ordered Li3OCl0.5Br0.5 (space group P4/mmm, #123) / DFT (LDA) / bulk modulus B 61 GPa
ordered Ge0.5Si0.5ZrO4 (space group Cmm2, #35), Cmm2 site ordering, fraction of unlike pairs = 60% / DFT (r2SCAN) / unit-cell parameter a 6.436 Å / cell parameter along the b axis 6.484 Å / lattice parameter c 6.096 Å / crystal density 5.368 g/cm3 / avg. NN distance rNN 1.872 Å
TiVGa5 (space group Pmc21, #26), (010) plane strained biaxially by -1% / PET-OMAD-S (machine-learned potential) / atomic volume 15.2 Å³/atom
CaCo2O4 (space group Pmmn, #59) / DFT (r2SCAN) / calculated energy band gap 1.78 eV
Sr2TiSnO6 (space group Amm2, #38) / DFT (PBE) (remark: doubtful) / hole eff. mass (directional harmonic avg.) 1.196 m_e
ordered Sn0.5Si0.5O2 (space group Cc, #9), under uniaxial strain of +2.4% in the [010] direction / DFT (r2SCAN) (remark: doubtful) / hole eff. mass (directional harmonic avg.) 3.791 m_e
wurtzite ZnS (space group P63mc), +0.5% uniaxial strain along [0001] / DFT (PBE) / lowest ω_opt(Γ) (< 0 if imaginary) 67.53 cm^-1 / mean high-frequency relative permittivity 5.850 / orientationally averaged refractive index in the long-wavelength limit 2.419 / ne − no 0.029; vs measured: unstrained ZnS (phase not stated): refractive index = 2.356 (Ag-activated); unstrained ZnS (wurtzite, P63mc): size of the birefringence = 0.004 (single crystal, at 1400 nm); unstrained ZnS (zincblende, F-43m): electronic permittivity = 5
Mg4I5Br3, sheet / HSE06@PBE / calculated direct gap Eg,dir 4.700 eV
cubic Cs3Sb (space group Fm-3m, #225), (110) plane strained biaxially by +2.4% / PBE+D3(BJ) / calculated direct gap Eg,dir 1.013 eV; vs measured: unstrained Cs3Sb (alloy, Fd-3m): band gap = 1.6 eV (300 K)
TaSrSe2 (space group P-6m2) / PET-OMAD-S (machine-learned potential) (remark: without LO-TO splitting) / highest optical phonon frequency at Γ 254 cm^-1
InGa5N6 (space group Cm, #8) / HSE06@PBE / calculated energy band gap 2.39 eV
ordered PbZr0.5Ti0.5O3 (space group Pmm2, #25), starting from the Pm structure / DFT (PBE) / ΔHf -2.41 eV per atom